Computed values

Crystal & Symmetry & Case & measured & Functional & Result \\
\hline
ZrSSe & P3m1, no. 156 & uniaxial [11$\bar{2}$0] strain of +2.4%, laterally clamped & unstrained ZrSSe (alloy, P-3m1): band gap 1.32 eV (optical absorption) & HSE06 hybrid DFT & calculated E$_{g}$ 1.2 eV \\
InB5N6 & P3m1 & - & - & MACE-MPA-0 (machine-learned potential) & enthalpy of formation -0.6 eV per atom \\